Computed values

AlGa3InP5 in #44; DFT-PBEsol; calculated largest gap near E_F: 1.289 eV; calculated HOMO-LUMO gap: 1.289 eV
AgHS in Aem2, Se substituting for S, 1 in 8; GW (G₀W₀@r2SCAN); calculated largest gap near E_F: 3.127 eV; calculated HOMO-LUMO gap: 3.127 eV
CuBaO6I in #149, O-site S, 4.17% S doping; DFT-r2SCAN; calculated largest gap near E_F: 0.896 eV; calculated HOMO-LUMO gap: 0.770 eV
SrHOCl in P63mc, I substituting for Cl, 1 in 8; DD-RSH-CAM; calculated largest gap near E_F: 7.739 eV; calculated HOMO-LUMO gap: 7.739 eV
NbLi5O5 in #15; DFT-r2SCAN; calculated largest gap near E_F: 4.456 eV; calculated HOMO-LUMO gap: 4.456 eV
post-perovskite magnesium metasilicate, Si-site Pb, substitution level 1/6; DSH; calculated largest gap near E_F: 5.677 eV; calculated HOMO-LUMO gap: 5.677 eV [measured: undoped MgSiO3 (enstatite, Pbca): band gap 8.8 eV (300 K, normal-incidence specular reflectance)]
Ga3NPAs in P3m1, neutral As vacancy (site 1 of 2), 36-atom cell; DFT-HSE06; calculated largest gap near E_F: 0.274 eV; calculated HOMO-LUMO gap: 0.274 eV; largest local spin magnetic moment μ_spin: 0.207 μ_B
Zn3Ga2Si3N8 in Cmm2, Al substituting for Zn (4-fold site), 1 in 6; DFT-PBEsol; calculated largest gap near E_F: 0.550 eV; calculated HOMO-LUMO gap: 0.000 eV
AlB4N5 in #44; DFT-HSE06; calculated largest gap near E_F: 4.641 eV; calculated HOMO-LUMO gap: 4.641 eV
Ag2CO3 in P21/m, Ir substituting for Ag, 12.5% Ir; HISS (remark: doubtful: it relaxed to a cell whose proportions differ from the given one's by over 8%); calculated largest gap near E_F: 2.074 eV; calculated HOMO-LUMO gap: 2.074 eV; total spin magnetic moment of the cell: 2 μ_B; largest local spin magnetic moment μ_spin: 1.173 μ_B [measured: undoped Ag2CO3 (monoclinic, P21/m): band gap 2.5 eV]
plumboselite (Pb3SeO5), Se-site Te, substitution level 1/4; DFT-r2SCAN; calculated largest gap near E_F: 2.935 eV; calculated HOMO-LUMO gap: 2.935 eV
NiMn2O8, 2D sheet; HSE12; calculated largest gap near E_F: 3.487 eV; calculated HOMO-LUMO gap: 3.487 eV; largest local spin magnetic moment μ_spin: 1.755 μ_B
Cs2SiH6 in #225, neutral Si monovacancy, 36 atoms/cell; DFT-HSE06; calculated largest gap near E_F: 2.742 eV; calculated HOMO-LUMO gap: 2.742 eV
Ca3Sr5Si4 in #6, neutral Si monovacancy (site 1 of 4), 24 atoms/cell; DFT-HSE06; calculated largest gap near E_F: 0.665 eV; calculated HOMO-LUMO gap: 0.040 eV
Al2GaIn3N6 in #146, Ga-site Si, substitution level 1/4; DFT-PBEsol; calculated largest gap near E_F: 0.723 eV; calculated HOMO-LUMO gap: 0.000 eV
rhombohedral LaAlO3 in R-3c, Ru substituting for Al, 25% Ru; M05 (remark: doubtful); calculated largest gap near E_F: 2.577 eV [measured: undoped LaAlO3 (R-3c): band gap 5.6 eV (single crystal, optical measurement)]
ZnHgTe2 in #1, neutral Te monovacancy (site 6 of 6), 24 atoms/cell; r2SCAN+SOC; calculated largest gap near E_F: 0.907 eV; calculated HOMO-LUMO gap: 0.907 eV
3R-copper indium oxide, In-site Zr, substitution level 1/7; SCAN; calculated largest gap near E_F: 0.723 eV; calculated HOMO-LUMO gap: 0.000 eV
SnTiPb2O6 in #146, Pb-site Bi (site 2 of 2), substitution level 1/8; DFT-PBEsol (remark: doubtful: the moment doesn't fit the electron count, so bands are partly filled on this k-mesh); calculated largest gap near E_F: 2.273 eV; calculated HOMO-LUMO gap: 0.000 eV
kesterite CZTS, Cu-site Pd (site 2 of 2), substitution level 1/8; DFT-HSE06; calculated largest gap near E_F: 0.728 eV; calculated HOMO-LUMO gap: 0.000 eV
InNaK2P2 in #15; HSEsol; calculated largest gap near E_F: 1.822 eV; calculated HOMO-LUMO gap: 1.822 eV
In2Ga2PAs3 in Pm; r2SCAN+rVV10; calculated largest gap near E_F: 0.546 eV; calculated HOMO-LUMO gap: 0.546 eV
ZnCdTe2 in #1, Zn-site Li (site 1 of 3), substitution level 1/6; DFT-HSE06; calculated largest gap near E_F: 1.802 eV; calculated HOMO-LUMO gap: 0.000 eV
RbMgBO3 in P213, neutral Li interstitial, 24-atom cell; r2SCAN+SOC; calculated largest gap near E_F: 3.859 eV; calculated HOMO-LUMO gap: 0.498 eV